{"compound": "orthorhombic sodium copper telluride (NaCuTe)", "space_group": "Pnma", "method": "HSE06", "ΔE_f [eV per atom]": -0.64}
{"compound": "monoclinic CsAc(CO3)2", "space_group": "C2/c", "method": "r2SCAN", "ΔE_f [eV per atom]": -2.32}
{"compound": "trigonal potassium hydride (K4H)", "space_group": "P-3m1", "method": "r²SCAN+rVV10", "ΔE_f [eV per atom]": -0.05}
{"compound": "hexagonal rhenium carbide (Re3C)", "space_group": "P6_3/mmc", "method": "r2SCAN", "ΔE_f [eV per atom]": 0.14}
{"compound": "rhombohedral Sr2PI", "space_group": "R-3m", "method": "r²SCAN+rVV10", "ΔE_f [eV per atom]": -1.68}
{"compound": "K2UO4", "space_group": "I4/mmm", "method": "r²SCAN+rVV10", "ΔE_f [eV per atom]": -2.87, "experimental value": "formation enthalpy -1920.7 kJ/mol (298.15 K, solution calorimetry)"}
{"compound": "NaW2O6", "space_group": "I4/mmm", "method": "PBEsol", "ΔE_f [eV per atom]": -2.24}
{"compound": "hexagonal Ti3C2N", "space_group": "P6_3/mmc", "method": "r2SCAN", "ΔE_f [eV per atom]": -1.27}
{"compound": "Li5I2Br3", "space_group": "I4/mmm", "method": "r²SCAN+D4", "ΔE_f [eV per atom]": -1.58}
{"compound": "olivine-type dicalcium germanate", "method": "HSE06", "ΔE_f [eV per atom]": -2.66}
{"compound": "monoclinic lithium tin selenide (LiSn2Se3)", "space_group": "C2/m", "method": "r²SCAN+rVV10", "ΔE_f [eV per atom]": -0.68}
{"compound": "Nb2O2Br3Cl", "space_group": "P1", "method": "r²SCAN+D4", "ΔE_f [eV per atom]": -1.87}
{"compound": "tetragonal strontium gallium germanide (SrGa3Ge)", "space_group": "I4mm", "method": "r2SCAN", "ΔE_f [eV per atom]": -0.41}
{"compound": "Pt3Au4Sn7", "space_group": "R-3m", "method": "r²SCAN+rVV10", "ΔE_f [eV per atom]": -0.31}
{"compound": "orthorhombic CaNb2O6 (calcium metaniobate)", "space_group": "Aea2", "method": "r²SCAN+rVV10", "ΔE_f [eV per atom]": -3.17, "experimental value": "CaNb2O6 (Pbcn): formation enthalpy -2664 kJ/mol (powder, 298.15 K)"}
{"compound": "InNbS2", "space_group": "P-6m2", "method": "rev-vdW-DF2", "ΔE_f [eV per atom]": -0.98}
{"compound": "trigonal thorium copper phosphide (ThCu2P2)", "space_group": "P-3m1", "method": "r2SCAN", "ΔE_f [eV per atom]": -0.88}
{"compound": "cubic lithium palladium zinc germanide (LiPdZnGe)", "space_group": "F-43m", "method": "r2SCAN", "ΔE_f [eV per atom]": -0.42}
{"compound": "hexagonal Ti2PN", "space_group": "P6_3/mmc", "method": "r2SCAN", "ΔE_f [eV per atom]": -1.57}
{"compound": "orthorhombic NH4Na2I3", "space_group": "Imm2", "method": "r2SCAN", "ΔE_f [eV per atom]": -0.85}
{"compound": "triclinic NiSe6I2", "space_group": "P-1", "method": "r²SCAN+rVV10", "ΔE_f [eV per atom]": -0.07}
{"compound": "tetragonal La-Yb compound La3Yb", "space_group": "I4/mmm", "method": "r2SCAN", "ΔE_f [eV per atom]": 0.02}
{"compound": "rhombohedral yttrium copper oxide (YCu3O6)", "space_group": "R-3m", "system": "spin-restricted", "method": "r²SCAN+rVV10", "ΔE_f [eV per atom]": -1.30}
{"compound": "cubic CaSc2O4 (calcium scandium oxide)", "space_group": "Fd-3m", "method": "HSE06", "ΔE_f [eV per atom]": -3.53}
{"compound": "cubic titanium indium boride (Ti3InB)", "space_group": "Pm-3m", "method": "PBEsol", "ΔE_f [eV per atom]": -0.42}
{"compound": "BaMnS3", "space_group": "P63/mmc", "method": "r2SCAN", "ΔE_f [eV per atom]": -1.48}
{"compound": "monoclinic Sc2Ta4O2Se11", "space_group": "C2/m", "method": "r²SCAN+rVV10", "ΔE_f [eV per atom]": -1.42}
{"compound": "hexagonal calcium zinc aluminum silicide (Ca2ZnAl2Si)", "space_group": "P-6m2", "method": "r2SCAN", "ΔE_f [eV per atom]": -0.33}
{"compound": "cubic Laves phase CaPt2", "method": "r2SCAN", "ΔE_f [eV per atom]": -1.02}
{"compound": "monoclinic Cs2ZnSiTe4", "space_group": "C2", "method": "r²SCAN+rVV10", "ΔE_f [eV per atom]": -0.78}
{"compound": "RaPdAs2", "space_group": "Cmcm", "method": "r²SCAN+rVV10", "ΔE_f [eV per atom]": -0.84}
{"compound": "trigonal Th2PON", "space_group": "P3m1", "method": "r2SCAN", "ΔE_f [eV per atom]": -2.57}